Computed values

VSe2 (space group Pa-3) by r2SCAN+rVV10 => bulk modulus 82 GPa [measured: VSe2 (1T trigonal, P-3m1): bulk modulus = 46.5 GPa (300 K, high-pressure powder x-ray diffraction)]
Cu4Mn3FeIn8O20 (space group P-6m2) by r2SCAN+U => bulk modulus 164 GPa
NaFe2O5 (space group Cmcm) by r2SCAN meta-GGA => bulk modulus 84 GPa
Cr4OF14 (space group C2/m) by r2SCAN+U+rVV10 => bulk modulus 44 GPa